Experiment gives unstrained BaZrO3 (cubic perovskite, Pm-3m) a smallest direct gap of 4.89 eV (UV-visible transmittance). barium zirconate (I4/mcm) (under biaxial strain of -1.5% in the (001) plane) was studied in HSE06, where its computed lowest direct band-gap energy E_dir equals 4.969 eV.

Within HSE06, CdBaOSe (P6₃mc) (under biaxial strain of -0.75% in the (0001) plane) is found to have a computed lowest direct band-gap energy E_dir of 2.656 eV.

CuC2N3 (Cmcm) (-1% biaxial strain in the (010) plane) was studied in r2SCAN, where its computed lowest direct band-gap energy E_dir equals 2.881 eV.

Within HSE06, Pb3Sn3S2Se4 (P-3m1) (+2.25% uniaxial strain along [1-100], other dimensions held) is found to have a computed lowest direct band-gap energy E_dir of 0.269 eV.